Simulation summary

| crystal | symmetry | system | measured | functional | remark | volume [Å^3/atom] |
|---|---|---|---|---|---|---|
| BiGa2O8Ta | Cmmm | - | - | PBEsol | - | 11.3 |
| P4Sr | P21/c | - | - | PET-MAD-S 1.6 (machine-learned potential) | - | 25.5 |
| Cu2InNi | P4/mmm | - | - | PBEsol | - | 13.2 |
| Lu2SeSn | R-3m | - | - | optB88-vdW | doubtful: the cell isn't fully relaxed | 25.7 |
| CdI2-type Te2Ti | - | - | volume = 26.76 Å³/atom (diffraction) | r2SCAN+rVV10 | - | 27.4 |
| BaGa2GeMn | P4/mmm | +1.2% equibiaxial strain in (100) | - | MACE-MPA-0 (machine-learned potential) | - | 22.9 |
| TiAlSe | P4/nmm | - | - | MACE-MPA-0 (machine-learned potential) | - | 17.6 |
| Mo2Ti | Fd-3m | - | - | EAM (force field) | - | 17.6 |
| O4SnSr2 | Cmce | external pressure of 10 GPa | - | AM05 | - | 13.9 |
| CuMn2Pt3 | P4/mmm | - | - | HSEsol | - | 14.2 |
| CaLaZn4 | Imm2 | - | - | HSE06 | - | 22.5 |
| AgCsRbSb | P21/m | - | - | r2SCAN+rVV10 | - | 38.7 |
| Al8P4As3Sb | P3m1 | - | - | HISS+SOC | - | 22.2 |
| Ba2ClCuO2 | R-3m | - | volume = 24.99 Å³/atom (diffraction) | r²SCAN | - | 25.0 |
| K3Co2BiO6 | C2/m | - | - | HSE06 | not the ground state | 13.6 |
| AlGa2NP2 | Imm2 | -2% equibiaxial strain in (001) | - | r²SCAN | - | 16.3 |
| AlLi2S2Se2Y | C2 | - | - | HSE06 | - | 23.9 |
| AgNO3 | R-3c | - | AgNO3 (Pbca): volume = 12.97 Å³/atom (diffraction) | r²SCAN | - | 13.1 |
| AsIn2P | R-3m | - | - | GFN1-xTB (tight binding) | - | 28.1 |
| CdMg2Se4Zn | Pmm2 | - | - | r2SCAN+D3(BJ)-ATM | - | 25.6 |
| CoSi | Pnma | +2.4% equibiaxial strain in (001) | - | GFN1-xTB (tight binding) | doubtful: it relaxed to a cell whose proportions differ from the given one's by over 8% | 12.8 |
| NaCl-type CdS | - | -0.5% equibiaxial strain in (110) | unstrained CdS (F-43m): volume = 24.81 Å³/atom (diffraction) | HISS | - | 19.9 |
| Au2GaY3 | P4/mmm | uniaxial strain ∥ [100]: -0.75% | - | r²SCAN | - | 22.9 |
| AsCdSbSn | Cm | - | - | r²SCAN | - | 31.7 |
| CaSn2Sb | P4/mmm | - | - | PET-OMat-S (machine-learned potential) | - | 27.7 |
| Al2MgO4 spinel | - | uniaxial strain ∥ [110]: -0.8% | unstrained Al2MgO4 (Fd-3m): volume = 9.45 Å³/atom (diffraction) | PET-MAD-S 1.6 (machine-learned potential) | - | 9.4 |
| Ga2Ru | Fddd | external pressure of 9 GPa | - | PBEsol | - | 13.3 |
| AlGaI8Li2 | C2 | uniaxial strain ∥ [001]: +0.75% | - | r²SCAN | - | 41.5 |
| BaLa2Ni | R3m | - | - | r²SCAN | - | 38.4 |
| Hf2WIn | P4/mmm | - | - | PBEsol | - | 19.5 |
| Au3Ni | I4/mmm | - | - | LDA | - | 15.0 |
| AgGa2SnSr | Imm2 | - | - | r²SCAN | - | 23.3 |